r2SCAN+U gives Mn$_{3}$As$_{2}$ (space group No. 164) a net magnetic moment μ of 0.00 μ_B/atom. In the lab, Mn3As2 (C2/m) shows a saturation moment per atom of 0.1938 μB (magnetometry). DFT (r2SCAN) predicts that SnLaCs (space group No. 62) has a net magnetic moment μ of 0.00 μ_B/atom.